Simulation summary

Within DFT-PBE, TiZrSi2 (Pmmm) is found to have a length of lattice vector a of 3.788 angstrom, a b lattice parameter of 3.873 angstrom, a lattice constant c of 4.469 angstrom, a theoretical density of 4.946 g cm⁻³, an average nearest-neighbor distance of 2.709 angstrom and a d_min(Si–first shell) of 2.709 angstrom.
Within DFT-PBEsol, Ni3La (R-3m) (-0.5% equibiaxial strain in (0001)) is found to have a length of lattice vector a of 4.942 angstrom, a lattice constant c of 24.74 angstrom, a theoretical density of 8.995 g cm⁻³, an average nearest-neighbor distance of 2.551 angstrom, a d_min(La–first shell) of 2.848 angstrom and a maximum first-shell bond length around lanthanum of 3.414 angstrom. Measurements on unstrained Ni3La (hexagonal, R-3m) find a = 5.083, c = 25.09 Å.
antiferrodistortive TiSrO3 was studied in DFT-PBE, where its length of lattice vector a equals 5.564 angstrom, its lattice constant c equals 7.900 angstrom, its theoretical density equals 4.984 g cm⁻³ and its average nearest-neighbor distance equals 2.115 angstrom. Measurements on it find a = 5.511, c = 7.796 Å (diffraction). Measurements on TiSrO3 (Pm-3m) find a density of 5.13 g/cm³ (synthetic).
Zr2LaNaO6 (I-42m) (+3% equibiaxial strain in (001)) was studied in DFT-PBE, where its length of lattice vector a equals 5.907 angstrom, its lattice constant c equals 8.252 angstrom, its theoretical density equals 5.079 g cm⁻³, its average nearest-neighbor distance equals 2.207 angstrom, its d_min(Na–first shell) equals 2.712 angstrom and its maximum first-shell bond length around sodium equals 2.953 angstrom.